LAK run on InAlP2 (I-42d), +3% biaxial strain in the (001) plane finished: average volume per atom = 24.2 Å^3/atom
TASK run on LiNa2BN2 (I4/mmm, #139) finished: calculated min. direct gap = 3.512 eV
DFT-HSE06 run on Mg2Hg2SSe3 (P3m1, #156), (10-10) in-plane biaxial strain of -2% finished: c = 13.50 Å, mass per unit volume = 5.631 g/cc, average nearest-neighbor distance ⟨d_NN⟩ = 2.549 Å, minimum distance from S to its nearest neighbors = 2.440 Å, largest S–ligand distance in the first coordination shell = 2.578 Å, relative change in the (10-10) interplanar spacing = 2.117 %
optB86b-vdW run on TaVN2 (Pmma, #51) finished: electronic DOS in a window of about ±0.2 eV centered on the Fermi energy = 0.374 states/eV per atom
DFT-r2SCAN run on Mg2ScCu (P4mm) finished: calculated energy band gap = 0.00 eV
DFT-PBEsol run on CuAgSO4 (I-4, #82) finished: calculated min. direct gap = 0.542 eV
M06-SX run on AgTlTe (Pnma) finished: calculated min. direct gap = 1.274 eV
DFT-HSE06 run on In2Ga4PAs5 (Pmm2, #25) finished: lowest zone-center optical phonon frequency (negative if imaginary) = 52.11 cm^-1
SCAN+rVV10 run on Ba2SiO4 (Fddd) finished: average volume per atom = 17.2 Å^3/atom; vs experiment: Ba2SiO4 (Pnma): volume 15.84 Å³/atom (diffraction)
TPSSh run on CuNCO (Cmcm, #63) finished: calculated min. direct gap = 2.856 eV
DFT-PBEsol run on Sr2N2Cl (C2/c, #15) finished: Θ_D (elastic) = 305.6 K
AK13 run on Sr2As2O2TeSe2 (C2/m, #12) finished: hole effective mass (harmonic mean over directions) = 0.316 m_e
HSE12s run on HfTiNbSe6 (R3, #146) finished: calculated energy band gap = 0.00 eV
MACE-MPA-0 (machine-learned potential) run on LiRu2B2 (P4/mbm) finished: stiffness matrix element C44 = 150.3 GPa, Poisson's ratio from the Hill-averaged bulk and shear moduli = 0.277, isotropic aggregate V_P = 7.769 km/s, v_t (polycrystal) = 4.317 km/s, Θ_D (elastic) = 677.9 K
DFT-PBEsol run on Mn2FeIn (P4/mmm, #123) finished: total magnetic moment per atom = 1.77 μ_B/atom
DFT-r2SCAN run on KNa2As (Immm, #71) (remark: doubtful) finished: low-frequency dielectric constant = 15.2
DFT (LDA) run on tetragonal PdO finished: average volume per atom = 12.0 Å^3/atom; vs experiment: volume 12.23 Å³/atom (diffraction)
optB86b-vdW+U run on Mg2CdTe3 (Cmc21, #36) finished: average volume per atom = 34.2 Å^3/atom
DFT-r2SCAN run on Pt4AuCu (P4/mmm, #123) finished: average volume per atom = 15.0 Å^3/atom
DFT (LDA) run on Zr2S3Te (P3m1, #156) finished: electronic DOS in a window of about ±0.2 eV centered on the Fermi energy = 0.248 states/eV per atom
DFT-HSE06 run on Ti2MnFeRu4 (I4/mmm) finished: average volume per atom = 13.8 Å^3/atom
DFT-PBEsol run on In2Al2P3As (R3m, #160), +1% axial strain in the [0001] direction finished: calculated min. direct gap = 0.856 eV
DFT-HSE06 run on HfGaGe (Imma, #74) finished: electronic DOS in a window of about ±0.2 eV centered on the Fermi energy = 0.443 states/eV per atom
DFT-HSE06 run on Ga3BP3Sb (P3m1) finished: bulk elastic modulus = 82 GPa